Computed values

| Crystal | Symmetry | System | Functional | Remark | Result | measured |
|---|---|---|---|---|---|---|
| MgScYO4 | Aem2, No. 39 | at 6 gigapascals | PBE | - | conduction-band effective mass 1.13 m_0 | - |
| Ba2CoMoO6 | Fm-3m | - | PBEsol | - | DOS near E_F (about ±0.2 eV) 0.430 states/eV per atom; spin polarisation in the vicinity of the Fermi level -99.47 %; max. atomic spin moment m_s 2.586 Bohr magnetons | ordered moment = 2 μB (for Co, 4 K, neutron diffraction) |
| CuZnO2 | R3m, No. 160 | - | MACE-MPA-0 (machine-learned potential) | without LO-TO splitting | highest Γ-point phonon frequency 444 cm^-1 | - |
| Ag3Sb | Pmm2, No. 25 | (001) in-plane biaxial strain of -0.5% | SCAN | - | DOS near E_F (about ±0.2 eV) 0.267 states/eV per atom | - |
| iron | I4/mmm, No. 139 | [100]–[001] shear strain: +6.75% | PBE | - | magnetic moment per atom 0.00 μB/atom | Fe (bct, I4/mmm): saturation moment per atom = 2.2 μB (40 K, 0.8 nm film on MgO(001), Au capped, polarised neutron reflection) |
| V2ZrTi2N5 | Cm, No. 8 | - | PBE | - | DOS near E_F (about ±0.2 eV) 0.618 states/eV per atom | - |
| PtP2SnSe6 | C2, No. 5 | -0.5% [001] uniaxial strain | PBE | - | directional harmonic mean hole mass ⟨1/m_h*⟩⁻¹ 1.794 m_0 | - |
| lanthanum(III) selenide | R-3m, No. 166 | - | LDA | - | C33 30.08 GPa; C44 3.11 GPa; ν (Hill average) 0.340 | - |